{"formula": "YLaO3", "sg": "P3m1, No. 156", "case": "ε_[1-100] = -1.2%, uniaxial", "xc": "PBE", "mean transverse strain ε_trans [%]": 0.612}
{"formula": "tetragonal HfO2", "xc": "PBE", "volume per atom [Å³ per atom]": 11.2, "measured": "HfO2 (P21/c): volume = 11.53 Å³/atom (diffraction)"}
{"formula": "GaInN2", "sg": "P3m1, No. 156", "xc": "LDA", "single-crystal elastic constant C33 [GPa]": 331.8, "single-crystal elastic constant C44 [GPa]": 62.74, "VRH Poisson's ratio": 0.303, "hardness (Vickers, empirical estimate) [GPa]": 11.37, "longitudinal wave velocity of the polycrystalline aggregate [km/s]": 6.282, "polycrystalline shear wave velocity [km/s]": 3.339}
{"formula": "chalcopyrite MgSiN2", "sg": "I-42d, No. 122", "case": "-3.6% equibiaxial strain in (001)", "xc": "r2SCAN+D4", "elastic strain energy [meV atom⁻¹]": 17.54, "mean in-plane normal stress in the tension-positive convention [GPa]": -7.745}
{"formula": "TaLi3Se2Te2", "sg": "F-43m, No. 216", "xc": "PBE", "remark": "doubtful", "directional harmonic mean hole mass ⟨1/mh*⟩⁻¹ [m₀]": 1.285}
{"formula": "VInCGe", "sg": "R3m, No. 160", "xc": "PBEsol", "directional harmonic mean hole mass ⟨1/mh*⟩⁻¹ [m₀]": 1.267}
{"formula": "TiCo", "sg": "Pm-3m", "xc": "WC", "remark": "doubtful", "net magnetic moment μ [Bohr magnetons per atom]": 0.34}
{"formula": "CSi3", "sg": "Fmm2, No. 42", "xc": "PBE", "volume per atom [Å³ per atom]": 15.7}
{"formula": "B20 MnSi", "case": "+0.5% equibiaxial strain in (001)", "xc": "PBEsol", "density of states N(E) averaged over approximately EF ± 0.2 eV [states/eV per atom]": 0.662, "spin polarisation of the electronic states near the Fermi level [%]": -47.82, "largest on-site spin moment [μB]": 1.028, "measured": "unstrained MnSi (cubic B20, P213): ordered moment = 0.4 μB (for Mn, helimagnetic ordered state)"}
{"formula": "Sn4SiGe5", "sg": "Imm2, No. 44", "case": "+3% equibiaxial strain in (001)", "xc": "r²SCAN", "cell parameter a [angstrom]": 4.374, "b [angstrom]": 4.378, "lattice constant c [angstrom]": 29.46, "ρ [g/cm³]": 5.099, "mean NN distance [angstrom]": 2.602, "minimum distance from Sn to its nearest neighbors [angstrom]": 2.631}
{"formula": "SiGeO4", "sg": "Cmmm, No. 65", "case": "-2.25% equibiaxial strain in (001)", "xc": "GW (G0W0 from PBE)", "computed smallest direct gap [eV]": 5.958}
{"formula": "trigonal Ti2C", "sg": "R-3m, No. 166", "xc": "PBEsol", "volume per atom [Å³ per atom]": 12.8}
{"formula": "Co2CuO4", "sg": "R3m, No. 160", "case": "ε_[0001] = +1%, uniaxial", "xc": "PBEsol", "net magnetic moment μ [Bohr magnetons per atom]": 0.15}
{"formula": "CaNi2Si2", "sg": "I4/mmm", "xc": "MACE-MPA-0 (machine-learned potential)", "volume per atom [Å³ per atom]": 15.5}
{"formula": "Al2Cs2SO3", "sg": "R-3m, No. 166", "case": "-0.75% equibiaxial strain in (0001)", "xc": "PBE", "(0001) out-of-plane strain [%]": 0.423}
{"formula": "Co2Al2WTi", "sg": "P-4m2, No. 115", "xc": "AM05", "density of states N(E) averaged over approximately EF ± 0.4 eV [states/eV per atom]": 0.981, "largest on-site spin moment [μB]": 0.001}
{"formula": "BiNaO2", "sg": "P63/mmc, No. 194", "xc": "PBE", "total-energy difference E − E_P4mm [meV atom⁻¹]": 96.42}
{"formula": "Ni2Pt2BaAs6", "sg": "C2/c, No. 15", "xc": "PBE", "largest on-site spin moment [μB]": 0.000}
{"formula": "VNb2TaO10", "sg": "Pm, No. 6", "case": "pressure: 6 GPa", "xc": "r²SCAN", "volume per atom [Å³ per atom]": 12.1}
{"formula": "TiNb2HfO8", "sg": "Cmm2, No. 35", "case": "ε_[001] = -3%, uniaxial", "xc": "PBEsol", "longest Hf bond length in the first coordination shell [angstrom]": 2.080, "mean transverse strain ε_trans [%]": 1.014}
{"formula": "NiSO4", "sg": "Cmcm", "xc": "r²SCAN", "net magnetic moment μ [Bohr magnetons per atom]": 0.00}
{"formula": "CuCoTa", "sg": "Cmcm, No. 63", "case": "strained +3% in shear between [001] and [010]", "xc": "PET-OMat-S (machine-learned potential)", "elastic strain energy [meV atom⁻¹]": 2.606, "tangential stress [GPa]": 2.115}
{"formula": "B2 RbCl", "case": "+1% equibiaxial strain in (110)", "xc": "PBEsol", "ρ [g/cm³]": 3.375, "mean NN distance [angstrom]": 3.361, "minimum distance from Rb to its nearest neighbors [angstrom]": 3.361, "longest Rb bond length in the first coordination shell [angstrom]": 3.400, "(110) out-of-plane strain [%]": -0.742, "measured": "unstrained RbCl (halite type, Fm-3m): density = 2.8 g/cm³"}
{"formula": "TiSi3C4", "sg": "P3m1, No. 156", "xc": "PBE", "electron effective mass [m₀]": 0.44}
{"formula": "Co2NiCu", "sg": "Pmm2", "case": "-2.4% biaxial strain in the (001) plane", "xc": "PBEsol", "longest Ni bond length in the first coordination shell [angstrom]": 2.489, "(001) out-of-plane strain [%]": 2.259}
{"formula": "WHf2C3", "sg": "I4/mmm, No. 139", "xc": "PET-OMat-S (machine-learned potential)", "E_form [eV/atom]": -0.60}
{"formula": "Ca2TaTiO6", "sg": "Fm-3m", "xc": "MACE-MPA-0 (machine-learned potential)", "compression modulus [GPa]": 180}
{"formula": "Mn4MgS6", "sg": "R-3, No. 148", "xc": "PET-OMat-S (machine-learned potential)", "volume per atom [Å³ per atom]": 17.8}
{"formula": "Rb2O6IBr", "sg": "Cm, No. 8", "xc": "HSE06@PBE", "computed Eg [eV]": 4.07}
{"formula": "NiCdS2", "sg": "Fd-3m, No. 227", "xc": "r²SCAN", "density of states N(E) averaged over approximately EF ± 0.4 eV [states/eV per atom]": 0.696, "GH [GPa]": 30.92, "E_Hill [GPa]": 84.32, "single-crystal elastic constant C11 [GPa]": 164.6, "single-crystal elastic constant C12 [GPa]": 72.17, "single-crystal elastic constant C44 [GPa]": 23.50}
{"formula": "ReWS2Se2", "sg": "P-6m2, No. 187", "case": "pressure: 4 GPa", "xc": "optB88-vdW", "spin polarisation of the electronic states near the Fermi level [%]": -15.21, "largest on-site spin moment [μB]": 0.387}
{"formula": "Zr2N2S", "sg": "P63/mmc", "case": "+2.25% shear strain between [1-100] and [11-20]", "xc": "LDA", "mean NN distance [angstrom]": 2.232, "minimum distance from N to its nearest neighbors [angstrom]": 2.101, "longest N bond length in the first coordination shell [angstrom]": 2.161}